DFT results

According to DFT-PBEsol, rhombohedral CdTiPAs [R3m] (biaxial ε∥ = +1%, (0001) plane) has a calculated Eg^dir of 1.087 eV.

According to BLYP, Ge3Si3N8 [R3] (remark: doubtful) has a hole conductivity effective mass (directional harmonic mean) of 1.587 m₀.

At the DFT (LDA) level, hexagonal Ge3Sb4 [P63/m] shows an elastic stiffness constant C11 of 40.07 GPa, an elastic stiffness constant C12 of 20.25 GPa, an elastic stiffness constant C13 of 26.31 GPa, an elastic stiffness constant C33 of 62.48 GPa and an elastic stiffness constant C44 of 0.21 GPa.

According to PET-OMat-S (machine-learned potential), cubic CoAl2O4 [Fd-3m] (biaxial ε∥ = +2.4%, (001) plane) (remark: without LO-TO splitting) has a highest phonon wavenumber at q = 0 (without LO–TO splitting) of 725 cm⁻¹. In the lab, unstrained CoAl2O4 (Fd-3m) shows a highest zone-centre phonon of 751 cm⁻¹ (powder, Raman).

At the DFT-r2SCAN level, ReSTe [P-6m2] (at 2 GPa) shows a density of electronic states g(E) within roughly 0.2 eV on either side of the Fermi level of 0.848 states/eV per atom.

According to DFT-PBEsol, rhombohedral ZnGeN2 [R3m] (under uniaxial strain of -1% in the [0001] direction) has a volume of 11 Å3/atom. Experimentally, unstrained ZnGeN2 (Pna21) has a volume of 11.40 Å³/atom (diffraction).

At the DFT-PBE level, Sr2ZrTiO6 [I4/m] (+3% biaxial strain in the (110) plane, other dimensions held) shows an average distance from each atom to its closest neighbor of 2.160 Å, a minimum first-shell distance around Zr of 2.102 Å and a longest Zr–neighbour distance in the first coordination sphere of 2.149 Å.

According to GW (G0W0 from PBE), tetragonal ordered InP0.5As0.5 [P-4m2] has a calculated band gap of 0.8 eV.